{"compound": "Ga2AlN3", "space_group": "Cc", "method": "CAM-B3LYP", "calculated largest E_g near the Fermi energy [eV]": 7.116, "calculated E_LUMO − E_HOMO [eV]": 7.116, "experiment": "Ga2AlN3 (alloy, P63mc): band gap = 4.09 eV (film, photoluminescence peak)"}
{"compound": "3R beta-CuCNS", "space_group": "R3m", "system": "Cd substituting for Cu, 12.5% Cd", "method": "HSE06", "calculated largest E_g near the Fermi energy [eV]": 2.234, "calculated E_LUMO − E_HOMO [eV]": 0.000, "experiment": "undoped CuCNS (beta, hexagonal (rhombohedral), R3m): band gap = 3.6 eV (powder, UV-visible absorption)"}
{"compound": "Ga₄N₃P", "space_group": "Pmn2₁, #31", "system": "neutral nitrogen monovacancy (V_N) (site 2 of 2), supercell of 32 atoms", "method": "r²SCAN", "remark": "doubtful: the moment doesn't fit the electron count, so bands are partly filled on this k-mesh", "calculated largest E_g near the Fermi energy [eV]": 1.086, "calculated E_LUMO − E_HOMO [eV]": 0.000}
{"compound": "MgCdZn5O7", "space_group": "R3m", "system": "neutral Cd-on-Zn antisite (site 1 of 5), 42-atom cell", "method": "HSE06", "calculated largest E_g near the Fermi energy [eV]": 1.955, "calculated E_LUMO − E_HOMO [eV]": 1.955}
{"compound": "RuFrF₆", "space_group": "R-3m, #166", "system": "neutral native fluorine interstitial (Fᵢ), supercell of 24 atoms", "method": "HSE06", "calculated largest E_g near the Fermi energy [eV]": 2.346, "calculated E_LUMO − E_HOMO [eV]": 2.346, "total spin moment per cell [Bohr magnetons]": 10, "largest single-site spin moment (m_max) [Bohr magnetons]": 1.898}
{"compound": "monoclinic LaPO₄", "system": "neutral hydrogen in an interstitial position (Hᵢ), supercell of 24 atoms", "method": "r²SCANh", "calculated largest E_g near the Fermi energy [eV]": 4.255, "calculated E_LUMO − E_HOMO [eV]": 2.139, "total spin moment per cell [Bohr magnetons]": 1, "largest single-site spin moment (m_max) [Bohr magnetons]": 0.091, "experiment": "undoped LaPO4 (P21/c): band gap = 8.7 eV"}
{"compound": "Y2Sc5InN8", "space_group": "P4/mmm", "method": "HSE06", "calculated largest E_g near the Fermi energy [eV]": 1.204, "calculated E_LUMO − E_HOMO [eV]": 1.204}
{"compound": "VNCl₄", "space_group": "P-1, #2", "system": "carbon replacing nitrogen (C_N), site fraction 1/6", "method": "HSE06+D3(BJ)", "calculated largest E_g near the Fermi energy [eV]": 1.767, "calculated E_LUMO − E_HOMO [eV]": 1.767, "total spin moment per cell [Bohr magnetons]": 1}
{"compound": "stannite ZnCu₂SiTe₄", "space_group": "I-42m, #121", "system": "selenium replacing copper (Se_Cu), site fraction 1/10", "method": "r²SCAN", "calculated largest E_g near the Fermi energy [eV]": 0.588, "calculated E_LUMO − E_HOMO [eV]": 0.000, "experiment": "undoped ZnCu2SiTe4 (stannite, I-42m): band gap = 1.47 eV (300 K, direct)"}
{"compound": "SnBi₂CaO₆", "space_group": "R3, #146", "system": "nitrogen replacing oxygen (N_O) (4-fold site), site fraction 1/18", "method": "GW (G0W0 from r²SCAN)", "remark": "doubtful: the cells may differ in a second way, such as a distortion that only some of them made, so their differences needn't come from the stated change", "calculated largest E_g near the Fermi energy [eV]": 2.108, "calculated E_LUMO − E_HOMO [eV]": 2.108}
{"compound": "CaAl2O4", "space_group": "P21/m", "system": "Pt substituting for Al (site 2 of 2), 25% Pt", "method": "WC", "calculated largest E_g near the Fermi energy [eV]": 0.715, "calculated E_LUMO − E_HOMO [eV]": 0.000}
{"compound": "Zn8S3Se5", "space_group": "R3m", "system": "P substituting for S (site 2 of 3), 1 in 9", "method": "HSE06", "calculated largest E_g near the Fermi energy [eV]": 2.490, "calculated E_LUMO − E_HOMO [eV]": 0.000}
{"compound": "MgK₂C₂O₆", "space_group": "R-3m, #166", "system": "boron replacing carbon (B_C), site fraction 1/8", "method": "GW (G0W0 from HSE06)", "calculated largest E_g near the Fermi energy [eV]": 4.811}
{"compound": "NiAs-type BaO", "space_group": "P6₃/mmc, #194", "method": "RS-DDH", "calculated largest E_g near the Fermi energy [eV]": 4.489, "calculated E_LUMO − E_HOMO [eV]": 4.489, "experiment": "BaO (rocksalt, Fm-3m): band gap = 4.0 eV"}
{"compound": "LiZnCl3", "space_group": "Cmc21", "system": "Cu substituting for Zn, 1 in 6", "method": "HISS", "calculated largest E_g near the Fermi energy [eV]": 3.269, "calculated E_LUMO − E_HOMO [eV]": 3.265, "total spin moment per cell [Bohr magnetons]": 1, "largest single-site spin moment (m_max) [Bohr magnetons]": 0.748}
{"compound": "TiGeO4", "space_group": "Pmc21", "system": "Cl substituting for O (next to 2 Ge and 1 Ti), 1 in 16", "method": "HSE06", "calculated largest E_g near the Fermi energy [eV]": 4.068, "calculated E_LUMO − E_HOMO [eV]": 0.255, "largest single-site spin moment (m_max) [Bohr magnetons]": 0.422}
{"compound": "BaSi₄O₉", "space_group": "P-6c2, #188", "system": "tellurium replacing silicon (Te_Si) (6-fold site), site fraction 1/8", "method": "PBEsol", "calculated largest E_g near the Fermi energy [eV]": 3.851, "calculated E_LUMO − E_HOMO [eV]": 3.851}
{"compound": "Ga₂In₄PAs₅", "space_group": "Pm, #6", "method": "HSE06", "calculated largest E_g near the Fermi energy [eV]": 0.722, "calculated E_LUMO − E_HOMO [eV]": 0.722}
{"compound": "Al₁₀Ge₂O₁₉", "space_group": "Cmc2₁, #36", "method": "RS-DDH", "calculated largest E_g near the Fermi energy [eV]": 5.917, "calculated E_LUMO − E_HOMO [eV]": 5.917}
{"compound": "ZnPS₃", "system": "atomically thin sheet", "method": "r²SCAN+D3(BJ)-ATM", "calculated largest E_g near the Fermi energy [eV]": 3.485, "calculated E_LUMO − E_HOMO [eV]": 3.485}
{"compound": "B₄₈AuSi₁₅", "space_group": "Cm, #8", "method": "vdW-DF3-opt2", "calculated largest E_g near the Fermi energy [eV]": 1.073, "calculated E_LUMO − E_HOMO [eV]": 0.000}
{"compound": "Sn₃Pb₅Te₈", "space_group": "Cmmm, #65", "system": "neutral tellurium monovacancy (V_Te) (site 1 of 5), supercell of 32 atoms", "method": "PBE0", "calculated largest E_g near the Fermi energy [eV]": 1.220, "calculated E_LUMO − E_HOMO [eV]": 1.220}
{"compound": "P₂WO₈", "space_group": "C2/m, #12", "system": "arsenic replacing phosphorus (As_P) (site 2 of 2), site fraction 1/8", "method": "BEEF-vdW", "calculated largest E_g near the Fermi energy [eV]": 2.251, "calculated E_LUMO − E_HOMO [eV]": 2.251}
{"compound": "Mg2STe", "space_group": "R3m", "system": "neutral Mg vacancy (next to 3 S and 1 Te), 64-atom cell", "method": "vdW-DF-cx", "calculated largest E_g near the Fermi energy [eV]": 1.767, "calculated E_LUMO − E_HOMO [eV]": 0.000}